PBEsol run on MnRhB2P2 in Pm finished: density = 6.062 g/cm³, mean distance to the nearest neighbour = 2.069 Å, lattice constant a = 4.258 Å, lattice constant b = 3.108 Å, lattice constant c = 5.171 Å, β of the conventional cell = 104.9 °
PBEsol run on CrFeBi2 in P-3m1 finished: density of states within about 0.2 eV of the Fermi level = 1.296 states/eV per atom, mean Fermi velocity = 2.580 10⁵ m/s, spin polarisation near the Fermi level = -46.40 %, largest spin moment on one atom = 2.719 μB
r2SCAN+SOC run on Pt7Ag in Fm-3m finished: energy of formation = 0.0 eV/atom
PBE run on Ba2LaRuO6 in R-3, at 1.5 GPa finished: lattice constant a = 6.097 Å, lattice constant c = 14.66 Å, density = 6.444 g/cm³, mean distance to the nearest neighbour = 2.168 Å
PBEsol run on TiMo2NbS8 in P3m1 finished: calculated band gap = 0.0 eV
PET-OMat-S (machine-learned potential) run on L11 PtPd, -3% biaxial strain in the (0001) plane finished: energy relative to the unstrained cell = 31.68 meV/atom, mean in-plane stress, positive in tension = -11.82 GPa
PBE run on Au9InSnSb in P4mm finished: volume = 20 Å³/atom
PBE run on WC-type NbN finished: elastic constant C33 = 762.8 GPa, elastic constant C44 = 214.9 GPa
PBE run on WGeSi in Cmmm, -1.2% biaxial strain in the (001) plane finished: longest distance from Si to its first shell of neighbours = 2.706 Å, strain normal to the (001) plane = 0.428 %
HSE06 run on CSi3O8 in R3m finished: calculated smallest direct gap = 6.915 eV
EAM (force field) run on Fe3Pb2 in R-3m finished: shear modulus (Hill average) = 26.95 GPa, Young's modulus (Hill average) = 72.95 GPa, elastic constant C11 = 116.8 GPa, elastic constant C12 = 66.43 GPa, elastic constant C13 = 56.91 GPa, elastic constant C33 = 154.5 GPa
LDA run on B1 ZrN, +1% biaxial strain in the (001) plane finished: calculated band gap = 0.0 eV; vs measured: unstrained ZrN (NaCl type, Fm-3m): band gap = 0 eV (a metal, no gap)
r²SCAN run on ordered Hf0.5Zr0.5N in Pmma finished: lattice constant a = 5.452 Å, lattice constant b = 3.160 Å, lattice constant c = 5.474 Å, density = 10.49 g/cm³, mean distance to the nearest neighbour = 2.276 Å, shortest distance from Zr to its first shell of neighbours = 2.276 Å
BLYP run on Ti2CoCu in P4/mmm, +2.25% shear strain between [100] and [001] (remark: doubtful) finished: largest spin moment on one atom = 0.271 μB
r²SCAN run on wurtzite GaSb in P63mc, at 2 GPa finished: calculated band gap = 0.5 eV; vs measured: GaSb (P63mc): band gap = 0.84 eV (nanostructure, monochromated valence EELS onset)
PBEsol run on NaBaZrBiO6 in F-43m finished: calculated band gap = 1.4 eV